Computed values

According to BEEF-vdW, an atomically thin sheet of monoclinic ScClI2 [C2/m] (thickness 1 layer) has an ionization energy of 6.6 eV.

At the r²SCAN+D3(BJ)-ATM level, a sheet of AsSBr [P21/m] (1 layer) shows an ionization energy of 6.5 eV.

According to HISS, a (010)-oriented surface of monoclinic Ga2Al2NP3 [Cm] (t_film = 5.5 Å) has an ionization energy of 6.0 eV.

According to r²SCAN+rVV10, a (010)-oriented surface of orthorhombic SiGeO4 [Cmmm] (t_film = 6.1 Å) has an ionization energy of 8.4 eV.

According to BLYP, a (110)-oriented surface of tetragonal Na3BrI2 [I4/mmm] (t_film = 9.4 Å) has an ionization energy of 5.9 eV.

According to MS2, a (11-20)-oriented surface of rhombohedral PbSnTe2 [R3m] (t_film = 6.6 Å) has an ionization energy of 4.5 eV.

At the HSE06+D3 level, an atomically thin sheet of monoclinic ScSb5Se3Te6 [Cm] (thickness 1 layer) (remark: doubtful) shows an ionization energy of 5.4 eV.

According to GGA-PBEsol, a (10-10)-oriented surface of rhombohedral Pb4S2SeTe [R-3m] (t_film = 5.0 Å) has an ionization energy of 4.8 eV.

According to LDA, an atomically thin sheet of orthorhombic BSe [Fmm2] (3-layer stack) has an ionization energy of 5.5 eV.

According to HSE03+SOC, a (010)-oriented surface of monoclinic CsRbIn2O2 [Cm] (t_film = 3.6 Å) (remark: doubtful: the cells may differ in a second way, such as a distortion that only some of them made, so their differences needn't come from the stated change) has an ionization energy of 3.4 eV.

According to r²SCAN, a (11-20)-oriented surface of rhombohedral MgLa2HfO6 [R-3] (t_film = 8.6 Å) has an ionization energy of 6.0 eV.

At the HSEsol level, the (100) surface of Fr2MoOCl5 [I4mm] (3.6 Å film) shows an ionization energy of 6.5 eV.

According to LAK, a (11-20)-oriented surface of rhombohedral KTlO2 [R-3m] (t_film = 5.2 Å) has an ionization energy of 4.8 eV.

At the HSE06 level, a (110)-oriented surface of tetragonal BeCN2 [I-42d] (t_film = 8.1 Å) shows an ionization energy of 7.4 eV.

According to GGA-PBEsol, a (100)-oriented slab of Rb2PBr5 (thickness: approx. 12 Å, indexing: ordered cell, substitution: Cl for outermost Br) has an ionization energy of 5.6 eV.

At the r²SCAN+rVV10 level, an atomically thin sheet of monoclinic SnSe [P2_1/m] (2-layer stack) (remark: doubtful: the cells may differ in a second way, such as a distortion that only some of them made, so their differences needn't come from the stated change) shows an ionization energy of 4.6 eV. Measurements on SnSe (orthorhombic (GeS-type, Pnma)) find an ionisation energy of 4.92 eV ((100) face, XPS secondary cut-off).

At the HISS level, a (10-10)-oriented slab of Na3Ba3As2Bi (thickness: approx. 7 Å, indexing: ordered cell, substitution: Sr for outermost Ba) shows an ionization energy of 2.8 eV.

At the HSE06 level, the (100) surface of Li2BaGeO4 [I-42m] (8.1 Å film) shows an ionization energy of 6.9 eV.

According to HSE06, a (001) film of Sr2Sn (about 10 Å thick, with Eu for the outermost Sr) has an ionization energy of 2.7 eV.

At the HSE06 level, the (110) surface of YScN2 [I41/amd] (13.3 Å film) shows an ionization energy of 3.6 eV.

At the MS1 level, the (001) surface of NaFeGe2O6 [C2/c] (5.3 Å film) (remark: not the ground state) shows an ionization energy of 6.6 eV.

At the PBEsol+U level, the (100) surface of NaCoF3 [Pnma] (5.6 Å film) (remark: not the ground state) shows an ionization energy of 5.5 eV.

At the HSE03+SOC level, a (11-20)-oriented surface of rhombohedral GaAl3PSb3 [R3m] (t_film = 10.6 Å) (remark: doubtful: this k-mesh is coarse for a metal) shows an ionization energy of 5.1 eV.

At the HSE06 level, a (100)-oriented surface of monoclinic CsTaSBr4 [C2] (t_film = 5.6 Å) shows an ionization energy of 7.4 eV.

At the HSE06 level, a (11-20)-oriented slab of SrGeF (with a thickness of about 8 Å, orientation given in the ordered crystal's own axes) shows an ionization energy of 3.5 eV.

At the HSE06+D3 level, a sheet of Sc2BiSbTe6 [Pm] (2 layers) (remark: doubtful) shows an ionization energy of 3.6 eV.

According to mTASK, a (010)-oriented surface of orthorhombic InAl4As3Sb2 [Imm2] (t_film = 8.4 Å) has an ionization energy of 5.1 eV.

According to GGA-PBEsol, the (001) surface of scheelite-type ScVO4 [I41/a] (5.3 Å film) has an ionization energy of 7.8 eV.

At the LDA level, the (100) surface of AgBiSTe [P4/nmm] (9.4 Å film) shows an ionization energy of 5.5 eV.

According to GGA-PBEsol, an atomically thin sheet of Sb4Se3Te3 (remark: doubtful) has an ionization energy of 5.1 eV.

At the optB86b-vdW level, a (11-20)-oriented surface of ilmenite-type CaSnO3 (t_film = 11.0 Å) shows an ionization energy of 6.4 eV. Measurements on CaSnO3 (Pnma) find an ionisation energy of 8.305 eV (film, 12 nm, in situ UPS).

At the SOGGA level, a (11-20)-oriented surface of rhombohedral InGa3PAs3 [R3m] (t_film = 4.0 Å) shows an ionization energy of 5.3 eV.